alpha-HfSb2: calculated and measured properties

Volume. Calculations give 24.3 Å³/atom with r2SCAN, 23.52 Å³/atom with PBEsol and 23.98 Å³/atom with MACE-MPA-0 (machine-learned potential). Experiment gives 24.00 Å³/atom (diffraction).